hexagonal BCaCuPt3 (P6/mmm) by SevenNet-0 (machine-learned potential) => elastic constant C44 36.93 GPa, Poisson's ratio (Hill average) 0.378, longitudinal speed of sound in a polycrystal 4.079 km/s, transverse speed of sound in a polycrystal 1.804 km/s, elastic Debye temperature 240.3 K
tetragonal PdV6W (I4/mmm) by SevenNet-0 (machine-learned potential) => elastic constant C44 7.88 GPa, Poisson's ratio (Hill average) 0.459, longitudinal speed of sound in a polycrystal 5.011 km/s, transverse speed of sound in a polycrystal 1.384 km/s, elastic Debye temperature 195.0 K
rhombohedral CoGe2NiSi2 (R3m) by PET-OMat-S (machine-learned potential) => elastic constant C44 41.80 GPa, Poisson's ratio (Hill average) 0.369, longitudinal speed of sound in a polycrystal 5.450 km/s, transverse speed of sound in a polycrystal 2.485 km/s, elastic Debye temperature 344.8 K
tetragonal Au4Pd4Zr (I4/mmm) by EAM (force field) => elastic constant C44 45.11 GPa, Poisson's ratio (Hill average) 0.410, longitudinal speed of sound in a polycrystal 3.649 km/s, transverse speed of sound in a polycrystal 1.426 km/s, elastic Debye temperature 187.6 K
rhombohedral S3SnZn (R-3) by MACE-MPA-0 (machine-learned potential) => elastic constant C44 2.24 GPa, Poisson's ratio (Hill average) 0.311
tetragonal Fe4Mn5Ni (P4/mmm) by PET-OMat-S (machine-learned potential) => elastic constant C44 114.8 GPa, Poisson's ratio (Hill average) 0.307, longitudinal speed of sound in a polycrystal 5.716 km/s, transverse speed of sound in a polycrystal 3.017 km/s, elastic Debye temperature 447.0 K
MgTiO3 (I4/m) by rigid-ion Morse (force field) => elastic constant C44 33.43 GPa, Poisson's ratio (Hill average) 0.301, longitudinal speed of sound in a polycrystal 6.744 km/s, transverse speed of sound in a polycrystal 3.599 km/s, elastic Debye temperature 487.9 K [observed: MgTiO3 (R-3): Debye temperature = 687 K (from elastic constants, from the density and sound velocities measured by Liebermann); MgTiO3 (ilmenite structure, R-3): longitudinal speed of sound = 8.38 km/s (polycrystal), transverse speed of sound = 4.49 km/s (polycrystal)]
tetragonal CaCuFeP2 (I-4m2) by MACE-MPA-0 (machine-learned potential) (remark: not the ground state) => elastic constant C44 63.85 GPa, Poisson's ratio (Hill average) 0.203, longitudinal speed of sound in a polycrystal 5.624 km/s, transverse speed of sound in a polycrystal 3.435 km/s, elastic Debye temperature 454.8 K
rhombohedral AuO2Sc (R-3m) by SevenNet-l3i5+D3(BJ) (machine-learned potential) => elastic constant C44 16.24 GPa, Poisson's ratio (Hill average) 0.386, longitudinal speed of sound in a polycrystal 4.734 km/s, transverse speed of sound in a polycrystal 2.039 km/s, elastic Debye temperature 285.3 K
Mo2ZnN (P63/mmc) by PET-OMat-S (machine-learned potential) => elastic constant C44 97.76 GPa, Poisson's ratio (Hill average) 0.342, longitudinal speed of sound in a polycrystal 5.798 km/s, transverse speed of sound in a polycrystal 2.842 km/s, elastic Debye temperature 406.2 K
SnSi5 (R32), on the lattice of GeSi5 by PET-OMat-S (machine-learned potential) => elastic constant C44 39.95 GPa, Poisson's ratio (Hill average) 0.296, longitudinal speed of sound in a polycrystal 6.795 km/s, transverse speed of sound in a polycrystal 3.655 km/s, elastic Debye temperature 441.1 K
rhombohedral CdInSSb (R3m) by BEEF-vdW => elastic constant C44 14.65 GPa, Poisson's ratio (Hill average) 0.310, longitudinal speed of sound in a polycrystal 3.494 km/s, transverse speed of sound in a polycrystal 1.832 km/s, elastic Debye temperature 191.7 K
rhombohedral As6O12W (R-3) by PET-OMat-S (machine-learned potential) => elastic constant C44 5.06 GPa, Poisson's ratio (Hill average) 0.123, longitudinal speed of sound in a polycrystal 1.604 km/s, transverse speed of sound in a polycrystal 1.051 km/s, elastic Debye temperature 131.3 K
PdB (I41/amd), on the lattice of CoB by MACE-MPA-0 (machine-learned potential) => elastic constant C44 275.1 GPa, Poisson's ratio (Hill average) 0.365, longitudinal speed of sound in a polycrystal 8.598 km/s, transverse speed of sound in a polycrystal 3.966 km/s, elastic Debye temperature 669.1 K
trigonal Cd3STe2 (P3m1) by Stillinger-Weber (force field) => elastic constant C44 22.43 GPa, Poisson's ratio (Hill average) 0.283, longitudinal speed of sound in a polycrystal 3.765 km/s, transverse speed of sound in a polycrystal 2.071 km/s, elastic Debye temperature 219.5 K
hexagonal CsGeSb (P63mc) by MACE-MPA-0 (machine-learned potential) => elastic constant C44 17.68 GPa, Poisson's ratio (Hill average) 0.270, longitudinal speed of sound in a polycrystal 3.379 km/s, transverse speed of sound in a polycrystal 1.896 km/s, elastic Debye temperature 190.5 K
tetragonal CdGe2MgRh8Zn4 (I4/mmm) by SevenNet-l3i5 (machine-learned potential) => elastic constant C44 70.06 GPa, Poisson's ratio (Hill average) 0.396, longitudinal speed of sound in a polycrystal 4.809 km/s, transverse speed of sound in a polycrystal 1.996 km/s, elastic Debye temperature 276.6 K
CuCd2InSe4 (I-42m) by DFT (PBEsol) => elastic constant C44 26.13 GPa, Poisson's ratio (Hill average) 0.354, longitudinal speed of sound in a polycrystal 3.779 km/s, transverse speed of sound in a polycrystal 1.795 km/s, elastic Debye temperature 202.6 K
tetragonal Al2Ca2InS8V (P-42m) by hybrid DFT (HSE06) => elastic constant C44 13.03 GPa, largest spin moment on one atom 1.847 μB, Poisson's ratio (Hill average) 0.294, longitudinal speed of sound in a polycrystal 4.743 km/s, transverse speed of sound in a polycrystal 2.564 km/s, elastic Debye temperature 299.0 K
tetragonal Co4Cu3 (I4/mmm) by EAM (force field) => elastic constant C44 89.40 GPa, Poisson's ratio (Hill average) 0.318, longitudinal speed of sound in a polycrystal 5.005 km/s, transverse speed of sound in a polycrystal 2.585 km/s, elastic Debye temperature 382.3 K
trigonal Al2CuRu3 (P3m1) by MACE-MPA-0 (machine-learned potential) => elastic constant C44 69.62 GPa, Poisson's ratio (Hill average) 0.303, longitudinal speed of sound in a polycrystal 5.902 km/s, transverse speed of sound in a polycrystal 3.137 km/s, elastic Debye temperature 435.6 K
tetragonal Al2MoRhRu2 (P4mm) by PET-OMat-S (machine-learned potential) => elastic constant C44 133.7 GPa, Poisson's ratio (Hill average) 0.301, longitudinal speed of sound in a polycrystal 6.217 km/s, transverse speed of sound in a polycrystal 3.314 km/s, elastic Debye temperature 457.8 K
rhombohedral CoCu2Ti4 (R-3m) by EAM (force field) (remark: doubtful: it relaxed to a cell whose proportions differ from the given one's by over 8%) => elastic constant C44 36.77 GPa, Poisson's ratio (Hill average) 0.347, longitudinal speed of sound in a polycrystal 5.112 km/s, transverse speed of sound in a polycrystal 2.472 km/s, elastic Debye temperature 333.6 K
tetragonal Al2CuNi (P4/mmm) by PET-OMat-S (machine-learned potential) => elastic constant C44 100.3 GPa, Poisson's ratio (Hill average) 0.321, longitudinal speed of sound in a polycrystal 6.030 km/s, transverse speed of sound in a polycrystal 3.098 km/s, elastic Debye temperature 444.1 K